Simulation summary

Compound  Space group  Case  Method  Remark  Result  expt.
Ti2AlC MAX phase  P63/mmc, No. 194  -  GGA-PBEsol  -  V/N 13.6 Å3/atom  -
CdSnGe2O7  C2  +2% uniaxial strain along [100], other dimensions held  DFT-LDA  -  CBM effective mass 0.23 m₀  -
TiScO3  P3m1  at 5 GPa  GGA-PBE  -  V/N 10.5 Å3/atom  -
beta-tin Si  I41/amd  -2.4% uniaxial strain along [110]  GGA-PBEsol  -  calculated energy band gap 0.00 eV  unstrained Si (cubic, Fd-3m): band gap = 1.11 eV
PdCuNiSn  Pmm2, No. 25  -  GGA-PBE  doubtful: it includes the strain energy of another functional's geometry  E_form -0.18 eV/atom  -
zinc silicon nitride  R3m, No. 160  -  DFT-LDA  -  E_form -0.99 eV/atom  -
Co2Ni2GeSi3  Pm, No. 6  (001) in-plane biaxial strain of +3%, no out-of-plane cell relaxation  SevenNet-0 (machine-learned potential)  -  strain-induced change in total energy 26.33 meV atom⁻¹; mean in-plane stress σ∥ (positive = tensile) 10.54 GPa  -
Al3InN2As2  P3m1, No. 156  P3m1 configuration, 28% heteroatomic pairs  GGA-PBE  -  V/N 17.7 Å3/atom  -
WCrN2  P3m1, No. 156  -  PET-OMat-S (machine-learned potential)  doubtful: it relaxed to a cell whose proportions differ from the given one's by over 8%  V/N 11.1 Å3/atom  -
MnO2  P42nm  at 12 GPa  r²SCAN  -  calculated energy band gap 1.26 eV  MnO2 (phase not stated) at ambient pressure: band gap = 0.25 eV
PtPdGeSi  Pmc21, No. 26  uniaxially strained by +1.6% along [001]  r²SCAN  -  unit cell dimension a 3.570 angstrom; lattice parameter b 6.111 angstrom; c 5.759 angstrom; ρ_calc 10.63 g cm⁻³; mean nearest-neighbour (NN) spacing 2.466 angstrom; shortest Pt nearest-neighbour distance 2.482 angstrom  -
Pb2HfTiO6  P4mm, No. 99  -  GGA-PBEsol  -  E_form -2.56 eV/atom  -
Ga3AlO6  R3  -  r²SCAN  -  c13 133.4 GPa; c33 402.3 GPa; c44 98.62 GPa; Poisson's ratio from the Hill-averaged bulk and shear moduli 0.292; polycrystalline P-wave velocity 8.171 km/s; polycrystalline shear wave velocity 4.428 km/s  -
Cd2SeTe  R3m, No. 160  +1% (0001) biaxial strain  PET-OMAD-S (machine-learned potential)  -  lowest optical-branch frequency at the BZ center (negative for an imaginary mode) 28.83 cm^-1  -
TaCo3  R-3m  +2.4% biaxial strain in the (0001) plane  GGA-PBEsol  -  unit cell dimension a 5.212 angstrom; c 18.22 angstrom; ρ_calc 12.48 g cm⁻³; mean nearest-neighbour (NN) spacing 2.476 angstrom; shortest Ta nearest-neighbour distance 2.538 angstrom; maximum distance from Ta to its first-shell neighbors 2.609 angstrom  unstrained TaCo3 (α, Cu3Au type, Pm-3m): density = 12.25 g/cm³ (X-ray density, metastable phase, X-ray diffraction); unstrained TaCo3 (R-3m): a = 5.186, c = 18.87 Å (diffraction)
ScRuP  P-62m, No. 189  +1% (0001) biaxial strain  PET-OMAD-S (machine-learned potential)  -  V/N 14.7 Å3/atom  -
LaAg5  P6/mmm, No. 191  -  MACE-MPA-0 (machine-learned potential)  -  lowest optical-branch frequency at the BZ center (negative for an imaginary mode) 24.48 cm^-1  -
WMoO6  -  isolated sheet, in-plane strain: +1%, biaxial  PET-OMAD-S (machine-learned potential)  -  strain-induced change in total energy 2.345 meV atom⁻¹; avg. in-plane σ2D (tension > 0) 2.036 N/m  -
InGaO3  Cm, No. 8  -3.6% uniaxial deformation along [010], cell otherwise fixed  PET-OMat-S (machine-learned potential)  -  strain-induced change in total energy 12.83 meV atom⁻¹; σ (uniaxial, tension positive) -9.116 GPa  -
ScInGa2O6  P-3m1, No. 164  -  r²SCAN  -  c13 144.5 GPa; c33 294.4 GPa; c44 107.8 GPa; Poisson's ratio from the Hill-averaged bulk and shear moduli 0.310; polycrystalline P-wave velocity 7.373 km/s; polycrystalline shear wave velocity 3.870 km/s  -
TiSiC2  P3m1  -  HSE  -  calculated Eg^dir 1.673 eV  -
LuPt2Si2  I4/mmm, No. 139  -  GGA-PBEsol  -  E_form -1.01 eV/atom  -
NbWAl10  P312  -  GGA-PBEsol  -  ρ_calc 4.846 g cm⁻³; mean nearest-neighbour (NN) spacing 2.757 angstrom; unit cell dimension a 4.923 angstrom; c 8.924 angstrom; average nearest-neighbor distance at the 12-coordinate W site 2.793 angstrom  -
TiNbRu2  Fm-3m, No. 225  -  GGA-PBEsol  doubtful  average DOS within approximately ±0.2 eV of the Fermi level 0.844 states/eV per atom  -